DFT results

Q: What does DFT (PBEsol) give for InNaO [#123] ((001)-plane biaxial strain: -2.4%)?
A: The lattice constant a is 3.267 Å, the lattice constant c is 4.453 Å, the density is 5.374 g/cm³, the mean distance to the nearest neighbour is 2.254 Å, the shortest distance from O to its first shell of neighbours is 2.227 Å and the longest distance from O to its first shell of neighbours is 2.310 Å.

Task: estimate the rVV10 result for CoPbH3 [Cmcm].
Answer: lattice constant a 3.300 Å, lattice constant b 14.00 Å, lattice constant c 5.074 Å, density 7.623 g/cm³, mean distance to the nearest neighbour 1.497 Å and longest distance from H to its first shell of neighbours 1.652 Å

Task: estimate the DFT (PBE) result for CoNiCu [#156] (ε_[1-100] = -1%, uniaxial).
Answer: lattice constant a 2.488 Å, lattice constant c 6.217 Å, density 8.964 g/cm³, mean distance to the nearest neighbour 2.467 Å, shortest distance from Cu to its first shell of neighbours 2.488 Å and longest distance from Cu to its first shell of neighbours 2.566 Å

Task: estimate the DFT (PBE) result for BeZnO2 [#156] (ε_[1-100] = -0.5%, uniaxial).
Answer: lattice constant a 2.962 Å, lattice constant c 5.017 Å, density 4.619 g/cm³, mean distance to the nearest neighbour 1.729 Å, shortest distance from Zn to its first shell of neighbours 1.945 Å and longest distance from Zn to its first shell of neighbours 1.970 Å

Q: What does DFT (PBEsol) give for Ta3W2C5 [#12] ((001)-plane biaxial strain: -3%)?
A: The lattice constant a is 10.03 Å, the lattice constant b is 3.015 Å, the lattice constant c is 7.772 Å, the density is 15.72 g/cm³, the mean distance to the nearest neighbour is 2.147 Å and the shortest distance from Ta to its first shell of neighbours is 2.142 Å.

Task: estimate the DFT (PBE) result for MgPbGe2N4 [#8] (at 2 GPa).
Answer: lattice constant a 9.190 Å, lattice constant b 5.636 Å, lattice constant c 5.231 Å, density 6.391 g/cm³, mean distance to the nearest neighbour 1.936 Å and shortest distance from N to its first shell of neighbours 1.829 Å

Task: estimate the DFT-LDA result for WMo6CrN8 [#6] ((001)-plane biaxial strain: -2%).
Answer: lattice constant a 4.751 Å, lattice constant b 2.743 Å, lattice constant c 11.30 Å, density 10.41 g/cm³, mean distance to the nearest neighbour 2.091 Å and shortest distance from N to its first shell of neighbours 2.034 Å

Task: estimate the PBE+U result for ErGdAl6 [#160].
Answer: lattice constant a 6.194 Å and lattice constant c 42.36 Å

Q: What does DFT (PBEsol) give for TaW [#65] (ε_[100] = -1.5%, uniaxial)?
A: The lattice constant a is 3.158 Å, the lattice constant b is 4.584 Å, the lattice constant c is 4.543 Å, the density is 18.42 g/cm³, the mean distance to the nearest neighbour is 2.766 Å and the shortest distance from W to its first shell of neighbours is 2.766 Å.

Q: What does DFT (PBEsol) give for InGaAsSb [Pmm2] (+2.4% biaxial strain in the (100) plane)?
A: The lattice constant a is 4.220 Å, the lattice constant b is 4.431 Å, the lattice constant c is 6.271 Å, the density is 5.399 g/cm³, the mean distance to the nearest neighbour is 2.608 Å and the shortest distance from In to its first shell of neighbours is 2.688 Å.

Task: estimate the DFT (PBE) result for W2MoN3 [#38] ((010)-plane biaxial strain: +3%).
Answer: lattice constant a 2.974 Å, lattice constant b 2.819 Å, lattice constant c 15.39 Å, density 13.02 g/cm³, mean distance to the nearest neighbour 2.217 Å and shortest distance from N to its first shell of neighbours 2.211 Å

Task: estimate the DFT (PBEsol) result for Y2AlBN4 [#156] (at 8 GPa).
Answer: lattice constant a 3.302 Å, lattice constant c 10.50 Å, density 4.550 g/cm³, mean distance to the nearest neighbour 1.831 Å and mean distance from the Y site to its 4 nearest neighbours 2.140 Å

Q: What does DFT (PBEsol) give for CuPt-ordered In2AsSb [R3m] (-1.5% biaxial strain in the (10-10) plane)?
A: The lattice constant a is 4.485 Å, the lattice constant c is 21.55 Å, the density is 5.735 g/cm³, the mean distance to the nearest neighbour is 2.668 Å, the shortest distance from Sb to its first shell of neighbours is 2.760 Å and the longest distance from Sb to its first shell of neighbours is 2.797 Å.

Q: What does DFT (PBE) give for GaAl2N3 [#8] ((001)-plane biaxial strain: +3.6%)?
A: The lattice constant a is 11.99 Å, the lattice constant b is 3.273 Å, the lattice constant c is 7.314 Å, the density is 3.980 g/cm³, the mean distance to the nearest neighbour is 1.933 Å and the shortest distance from Ga to its first shell of neighbours is 1.974 Å.

Q: What does DFT (PBE) give for Ga2AlN3 [Cm]?
A: The lattice constant a is 11.73 Å, the lattice constant b is 3.187 Å, the lattice constant c is 7.566 Å, the density is 5.068 g/cm³, the mean distance to the nearest neighbour is 1.931 Å and the β of the conventional cell is 105.1 °.

Q: What does DFT (PBEsol) give for alpha-LiH2N (at 4 GPa)?
A: The lattice constant a is 4.693 Å, the lattice constant c is 9.954 Å, the density is 1.391 g/cm³, the mean distance to the nearest neighbour is 1.278 Å, the shortest distance from N to its first shell of neighbours is 1.030 Å and the longest distance from N to its first shell of neighbours is 1.032 Å.
In the lab, LiH2N (I-4) at ambient pressure shows a density of 1.18 g/cm³ (298 K). In the lab, LiH2N (tetragonal, I-4) at ambient pressure shows a = 5.034, c = 10.256 Å.

Task: estimate the DFT (PBEsol) result for C1b MnPtSn.
Answer: lattice constant a 6.118 Å, density 10.69 g/cm³, mean distance to the nearest neighbour 2.649 Å, shortest distance from Mn to its first shell of neighbours 2.649 Å and longest distance from Mn to its first shell of neighbours 2.649 Å
In experiments on it, a = 6.264 Å (diffraction).

Q: What does DFT (PBE) give for BaSrIn2O5 [Cc] (+0.5% uniaxial strain along [100])?
A: The lattice constant a is 17.45 Å, the lattice constant b is 6.164 Å, the lattice constant c is 5.973 Å, the density is 5.865 g/cm³, the mean distance to the nearest neighbour is 2.213 Å and the shortest distance from In to its first shell of neighbours is 2.046 Å.

Task: estimate the DFT (PBEsol) result for ordered TiSi0.5Ge0.5 [#12] ((010)-plane biaxial strain: -2.4%).
Answer: lattice constant a 4.260 Å, lattice constant b 3.728 Å, lattice constant c 7.342 Å, density 5.616 g/cm³, mean distance to the nearest neighbour 2.593 Å and shortest distance from Ge to its first shell of neighbours 2.663 Å

Q: What does DFT (PBEsol) give for Ta5Ti2Ru7 [P4/mmm] (+1.5% biaxial strain in the (001) plane)?
A: The lattice constant a is 3.090 Å, the lattice constant c is 22.35 Å, the density is 13.29 g/cm³, the mean distance to the nearest neighbour is 2.683 Å, the shortest distance from Ta to its first shell of neighbours is 2.669 Å and the longest distance from Ta to its first shell of neighbours is 3.310 Å.

Q: What does DFT (PBE) give for Tl3ClBr2 [P-6m2] (-1.2% biaxial strain in the (0001) plane)?
A: The lattice constant a is 4.531 Å, the lattice constant c is 12.41 Å, the density is 6.084 g/cm³, the mean distance to the nearest neighbour is 3.318 Å, the shortest distance from Cl to its first shell of neighbours is 3.270 Å and the longest distance from Cl to its first shell of neighbours is 3.270 Å.

Q: What does DFT (r2SCAN) give for Si4GeCSn2 [#8] ((001)-plane biaxial strain: +1.5%)?
A: The lattice constant a is 14.69 Å, the lattice constant b is 3.926 Å, the lattice constant c is 6.696 Å, the density is 4.245 g/cm³, the mean distance to the nearest neighbour is 2.219 Å and the shortest distance from C to its first shell of neighbours is 1.940 Å.

Task: estimate the PBE+D3(BJ) result for Al2B4N3P3 [#8] ((001)-plane biaxial strain: -1%).
Answer: lattice constant a 13.89 Å, lattice constant b 2.844 Å, lattice constant c 8.751 Å, density 2.569 g/cm³, mean distance to the nearest neighbour 1.637 Å and shortest distance from P to its first shell of neighbours 1.761 Å

Task: estimate the DFT (PBE) result for Sc5PtSb3 [#193] ((0001)-plane biaxial strain: +3%).
Answer: lattice constant a 8.983 Å, lattice constant c 5.852 Å, density 6.376 g/cm³, mean distance to the nearest neighbour 2.908 Å, shortest distance from Sc to its first shell of neighbours 2.764 Å and longest distance from Sc to its first shell of neighbours 3.145 Å

Task: estimate the PBE+D3(BJ) result for SrPbAsBr [#25] (at 1.5 GPa).
Answer: lattice constant a 4.190 Å, density 4.691 g/cm³, mean distance to the nearest neighbour 2.840 Å, shortest distance from As to its first shell of neighbours 2.759 Å, longest distance from As to its first shell of neighbours 2.943 Å and change in volume -5.370 %

Q: What does DFT (PBEsol) give for CoNiSi2 [P21] (-2.4% uniaxial strain along [100])?
A: The lattice constant a is 4.308 Å, the lattice constant b is 4.453 Å, the lattice constant c is 4.460 Å, the density is 6.746 g/cm³, the mean distance to the nearest neighbour is 2.304 Å and the shortest distance from Ni to its first shell of neighbours is 2.307 Å.

Task: estimate the DFT (PBEsol) result for Mg2CdZnO4 [P4/mmm] (-1% biaxial strain in the (110) plane).
Answer: lattice constant a 4.397 Å, lattice constant c 4.358 Å, density 5.723 g/cm³, mean distance to the nearest neighbour 2.179 Å, shortest distance from Mg to its first shell of neighbours 2.179 Å and longest distance from Mg to its first shell of neighbours 2.199 Å

Task: estimate the DFT (PBE) result for potassium tetrafluoronickelate(II) (K2NiF4) [#139].
Answer: lattice constant a 4.065 Å, lattice constant c 13.23 Å, density 3.233 g/cm³, mean distance to the nearest neighbour 2.212 Å, shortest distance from Ni to its first shell of neighbours 2.024 Å and longest distance from Ni to its first shell of neighbours 2.033 Å
Measurements on it find a = 4.006, c = 13.076 Å (tetragonal, X-ray powder diffraction).

Q: What does DFT (PBEsol) give for In3Sn2 [#69] ((001)-plane biaxial strain: +1.6%)?
A: The lattice constant a is 4.450 Å, the lattice constant b is 4.856 Å, the lattice constant c is 24.22 Å, the density is 7.384 g/cm³, the mean distance to the nearest neighbour is 3.280 Å and the shortest distance from Sn to its first shell of neighbours is 3.277 Å.

Q: What does DFT (PBEsol) give for bcc rubidium?
A: The lattice constant a is 5.572 Å, the density is 1.641 g/cm³ and the mean distance to the nearest neighbour is 4.825 Å.
Measurements on it find a = 5.62 Å (bcc, equilibrium value at absolute zero) and a density of 1.53 g/cm³ (at STP).

Task: estimate the PBE+D3(BJ) result for MoVS3Se [#156] ((0001)-plane biaxial strain: -1.2%).
Answer: lattice constant a 3.141 Å, lattice constant c 11.98 Å, density 5.223 g/cm³, mean distance to the nearest neighbour 2.383 Å, shortest distance from Mo to its first shell of neighbours 2.384 Å and longest distance from Mo to its first shell of neighbours 2.514 Å

Q: What does DFT (r2SCAN) give for Ge3STe2 [#139]?
A: The lattice constant a is 4.114 Å, the lattice constant c is 17.33 Å, the density is 5.720 g/cm³ and the mean distance to the nearest neighbour is 2.782 Å.